double perovskite AlCa2NbO6, (010)-oriented surface, t_film = 5.4 Å by HSE06 -> theoretical minimum direct band gap 4.716 eV
wurtz-stannite CdGeLi2S4, (110)-oriented surface, t_film = 10.2 Å by HSEsol -> theoretical minimum direct band gap 3.679 eV [lab value: bulk CdGeLi2S4 (Pmn21): band gap 3.1 eV (powder, diffuse reflectance)]